Simulation summary

1. KCuTe (P6<sub>3</sub>/mmc, #194): HSE06 atomic volume 29.3 Å³/atom; vs experiment: volume = 28.57 Å³/atom (diffraction)
2. ordered PtSe<sub>1.5</sub>Te<sub>0.5</sub> (C2/m, #12): rev-vdW-DF2 atomic volume 21.6 Å³/atom